[HSE03] CdHgS2 (space group P3m1), -1% uniaxial strain along [11-20]: theoretical smallest direct gap = 0.903 eV
[MS2] ZrCu (space group Pm-3m) (remark: doubtful: it includes the strain energy of another functional's geometry): formation energy = -0.1 eV/atom
[r²SCAN] NiPd (space group R-3m), +2% equibiaxial strain in (0001): density of states within about 0.2 eV of the Fermi level = 0.590 states/eV per atom, mean Fermi velocity = 4.894 10⁵ m/s, spin polarisation near the Fermi level = -53.87 %, largest spin moment on one atom = 0.988 μB
[SevenNet-0 (machine-learned potential)] CuFeSe2 (space group P-42m), -3% biaxial strain in the (001) plane: energy relative to the unstrained cell = 3.990 meV/atom, mean in-plane stress, positive in tension = -1.042 GPa
[GGA-PBEsol] Zn2Ga3AlO8 (space group R-3m), +0.75% biaxial strain in the (0001) plane: mean electron effective mass = 0.26 m_e
[PBE+SOC] rocksalt rubidium chloride: theoretical band gap = 4.9 eV; vs experimental value: band gap 8.2 eV (rocksalt, 80 K, direct, Γ15(3/2)-Γ1 interband threshold, optical absorption)
[GGA-PBE] wurtzite AlN (space group P63mc), +2% uniaxial strain along [0001], other dimensions held (remark: without LO-TO splitting): highest zone-center phonon frequency = 687 cm-1; vs experimental value: AlN (F-43m): highest zone-centre phonon 646 cm⁻¹ (film, infrared spectroscopic ellipsometry)
[GGA-PBE] ordered Zr0.5Ti0.5S3, atomically thin sheet, ε_biax = +1.5% in plane (remark: doubtful): ionization energy = 5.8 eV